We ran GGA-PBEsol on NiRu3GeSi in Pmn21 and found that its ΔEf is -0.3 eV per atom. We ran LDA on Bi on the Sn site (BiSn) (site 3 of 3) in hafnium tin sulfide (HfSn3S8) in Cm, no. 8 (1 of 6 replaced) (remark: doubtful: the moment doesn't fit the electron count, so bands are partly filled on this k-mesh) and found that its total spin magnetic moment of the cell is 0.729 μ_B and its maximum local spin moment is 0.073 μ_B. We ran rigid-ion Morse (force field) on tetragonal germanium dioxide and found that its average volume per atom is 9 Å^3/atom. In experiments on GeO2 (P42/mnm), the volume is 9.23 Å³/atom (diffraction). When a free-standing 2D crystal of tantalum niobium sulfide (Ta3NbS8) is calculated with PET-OMat-S (machine-learned potential), the ΔEf is -1.1 eV per atom. When the (100) surface of Ga5NP3As in Imm2 (5.6 Å film) is calculated with optB88-vdW, the CBM depth below vacuum is 5.1 eV. When cadmium zinc telluride (CdZnTe2) in P-4m2, no. 115 is calculated with PBE0, the computed maximum gap around the Fermi energy is 2.459 eV and the computed occupied-unoccupied gap is 2.459 eV. When L10 NiCu in P4/mmm, no. 123 is calculated with GGA-PBEsol, the average electron speed at the Fermi level is 2.836 10⁵ m/s. When the PbZnSSe (11-20) surface in P3m1, no. 156 (d_slab = 3.9 Å) is calculated with GGA-PBEsol (remark: doubtful: the cells may differ in a second way, such as a distortion that only some of them made, so their differences needn't come from the stated change), the ionisation energy is 5.2 eV. When the FeB-type lanthanum monosilicide (010) surface (d_slab = 4.0 Å) is calculated with GGA-PBE, the surface energy is 0.9 J/m2. We ran r²SCAN on Sn4GeC3 in P-43m, no. 215 and found that its computed Eg is 0.0 eV. We ran r2SCAN+rVV10 on niobium tin sulfide (NbSnS4) in P2/m, no. 10 and found that its D(E) averaged from about 0.4 eV below to about 0.4 eV above EF is 0.339 states/eV per atom. We ran GGA-PBEsol on the B1 scandium nitride (110) surface (d_slab = 9.6 Å) and found that its CBM depth below vacuum is 2.7 eV. We ran PET-OMAD-S (machine-learned potential) on a neutral Te vacancy defect (VTe) (site 3 of 4) in tungsten titanium molybdenum telluride (WTiMo2Te8) in Cm, no. 8 (24-atom simulation cell, with respect to the elemental phases) (remark: doubtful: it includes the strain energy of another functional's geometry) and found that its defect formation energy is 3.2 eV. When a free-standing 2D crystal of chromium manganese oxide (CrMn2O6) is calculated with GGA-PBE, the maximum local spin moment is 2.803 μ_B. We ran PBE+D3(BJ) on AlBP2 in Pmc21, no. 26 and found that its effective mass of electrons is 0.37 mₑ. When PtMo3Te4Se4 in Pm, no. 6 is calculated with rVV10 (remark: doubtful: the cell and its end members may not have kept one structure), the mixing enthalpy with respect to Pmm2 PtMo3Te8 and Pmm2 PtMo3Se8 is 3.035 meV atom⁻¹.